DFT results

With PBEsol, we obtain for Mg2Zn3CdO6 (P1) a bulk modulus of 127 GPa.

With LDA, we obtain for Cs3RbNa2As2 (cesium rubidium sodium arsenide) (P3m1) a mean atomic volume of 35.2 A^3/atom.

With PBEsol, we obtain for wadsleyite (Mg2O4Si) (Imma) a heat of formation of -2.85 eV atom⁻¹. Experimentally, it has a formation enthalpy of -2147 kJ/mol, or -3.179 eV/atom (powder, 298 K, drop-solution calorimetry).

With r2SCAN+rVV10, we obtain for intermetallic Ni2CuAl (Pmmm) a heat of formation of -0.35 eV atom⁻¹. As measured, Ni2CuAl (alloy, Pm-3m) has a formation enthalpy of -155.6 kJ/mol (high-temperature direct reaction calorimetry).